DFT results

With r²SCAN, we obtain for rhombohedral YOF (R-3m, No. 166) a theoretical band gap of 5.50 eV. In the lab, it shows a band gap of 7.2 eV (powder).
Calculations on RbMn(OH)₄ (P-1, No. 2) with r2SCAN+rVV10 yield a theoretical band gap of 1.97 eV.